Computed values

formula, space group, case, theory, remark, result, expt.
rhombohedral ordered Na0.75Li0.25AuBr2, R-3m, -, vdW-DF2, -, average electron effective mass 0.42 mₑ, -
trigonal HfTaNbN3, P3m1, "neutral vacant Nb site (Va_Nb) (site 2 of 2), 48-atom cell", HSEsol, -, electronic DOS in a window of about ±0.4 eV centered on the Fermi energy 0.243 states/eV per atom, -
orthorhombic ordered In0.5Ga0.5P0.5Sb0.5, I212121, "neutral vacant P site (Va_P), 32-atom cell, from the pure elements", GGA-PBEsol, -, defect formation enthalpy ΔHf 2.40 eV, -
(100)-oriented monoclinic Ba2NiB2O6 surface, C2/m, 12.3 Å film, N12-SX, -, ionisation energy 4.58 eV, -
(100)-oriented orthorhombic SrLa7 surface, Immm, 9.2 Å film, vdW-DF2, -, workfunction 1.95 eV, -
orthorhombic K3H2F, Immm, "Se substitutional on F (Se_F), 1 in 5", SevenNet-0 (machine-learned potential), -, substitutional energy 3.78 eV, -
(100)-oriented orthorhombic ordered K0.2Na0.8I surface, Immm, 4.6 Å film, r²SCAN, -, surface energy per unit area 0.20 J/m², -
Ni3AgAl4, P4/mmm, "(110) surface, 4.1 Å film", LDA, -, workfunction 4.79 eV, -
(010)-oriented monoclinic NiV2S4 surface, C2/m, 7.9 Å film, TASK, -, workfunction 4.99 eV, -
monoclinic Hf2ZrNi4Si4, C2/m, "neutral vacant Si site (Va_Si) (6-fold site), 33-atom cell", HSE, doubtful: a label or description may not fit the structure that was computed, electronic DOS in a window of about ±0.4 eV centered on the Fermi energy 0.295 states/eV per atom, -
L21 TaCo2Al, -, -, r2SCAN+rVV10, -, electronic DOS in a window of about ±0.4 eV centered on the Fermi energy 0.208 states/eV per atom; spin polarization near EF 97.94 %; largest local spin magnetic moment μ_spin 1.166 μ_B, ordered moment = 0.75 μB (for Co)
(10-10)-oriented hexagonal Ti3Mo3Ge2Si surface, P-62m, 12.0 Å film, r2SCAN+SOC, -, electronic DOS in a window of about ±0.2 eV centered on the Fermi energy 0.712 states/eV per atom, -
hexagonal Y3Rh3In2, P63/mcm, "neutral vacant Y site (Va_Y), 32-atom cell, from the pure elements", r²SCAN, -, defect formation enthalpy ΔHf 3.39 eV, -
Sc3CuZn3Si2, P-62m, "(10-10) surface, 5.5 Å film", GGA-PBEsol, -, surface energy per unit area 1.84 J/m², -
monoclinic Na2YBiTe4, P2/m, -, HSE, -, calculated largest gap near EF 1.904 eV; calculated energy gap between occupied and unoccupied states 1.904 eV, -
(010)-oriented monoclinic CoNiCu4 surface, Cm, 3.7 Å film, HSE, doubtful, spin polarization near EF -11.32 %, -
Zr2Pt3PdSi4, P-4m2, "neutral Pd vacancy, 40-atom cell, from the pure elements", PET-MAD-S 1.6 (machine-learned potential), -, defect formation enthalpy ΔHf 1.15 eV, -
(010)-oriented orthorhombic La3SnSb2 surface, Immm, 9.7 Å film, HSE, -, calculated energy gap 0.00 eV, -
tetragonal Ta4AlGe, I422, "neutral Ta on the Ge site (Ta_Ge), 24-atom cell", r2SCAN+SOC, -, electronic DOS in a window of about ±0.4 eV centered on the Fermi energy 0.665 states/eV per atom, -
double perovskite La2CoPtO6, -, "neutral vacant O site (Va_O) (site 2 of 3), 40-atom cell", r2SCAN+rVV10, -, total magnetic moment per cell 12 μ_B; largest local spin magnetic moment μ_spin 2.550 μ_B, -
Y2Pd2Ga3, C2/m, "neutral Ga vacancy (6-fold site), 28-atom cell, from the pure elements", vdW-DF-C09, doubtful: it includes the strain energy of another functional's geometry, defect formation enthalpy ΔHf 2.14 eV, -
monoclinic Bi3InS6, Cm, "Sb substitutional on Bi (Sb_Bi) (site 3 of 3), 1 in 9", r2SCAN+rVV10, -, substitutional energy 0.36 eV, -
orthorhombic ordered K0.6Na0.4I, Immm, -, GW (G0W0 from r2SCAN), -, calculated largest gap near EF 5.912 eV; calculated energy gap between occupied and unoccupied states 5.912 eV, -
HgZn2SSe2, Pm, "Al substituting for Zn (site 2 of 4), 1 in 8", vdW-DF2, -, substitutional energy -0.21 eV, -
Mo2Zn, -, "(10-10) film, about 12 Å thick ({211} on the underlying cubic axes), with W for the outermost Mo", GGA-PBEsol, -, workfunction 4.19 eV, -
hexagonal YMn6Ge6, P6/mmm, "As substitutional on Ge (As_Ge) (site 2 of 3), 5.56% As", PBEsol+DMFT, -, largest screened d-shell local moment in the paramagnetic phase 2.056 μ_B; largest instantaneous d-shell moment m_inst 2.704 μ_B, -
monoclinic CoAlCl6, C2, "sheet, 2 layers", r2SCAN+rVV10, -, mean distance to the closest neighbouring atom 2.257 Å; separation of the outermost nuclei along the surface normal 8.344 Å; mean interlayer distance 5.750 Å, -
Ir2Ni2Cu2AlGa5, I4mm, -, r²SCAN, -, E_f -0.32 eV per atom, -
rhombohedral Zn2Cr3GaSe8, R-3m, "neutral vacant Cr site (Va_Cr), 28-atom cell", HSE, not the ground state, calculated energy gap between occupied and unoccupied states 0.000 eV; total magnetic moment per cell 12 μ_B; largest local spin magnetic moment μ_spin 3.171 μ_B, -
rhombohedral Hf2CSe, R3m, -, HSE03, -, calculated energy gap 0.00 eV, -
hexagonal TiMo3Se8, P-6m2, "neutral H at an interstitial site (H_i), 36-atom cell", rVV10, -, electronic DOS in a window of about ±0.4 eV centered on the Fermi energy 0.245 states/eV per atom, -
(001)-oriented orthorhombic Pd2Al surface, Pnma, 3.9 Å film, HSE, doubtful, workfunction 4.50 eV, -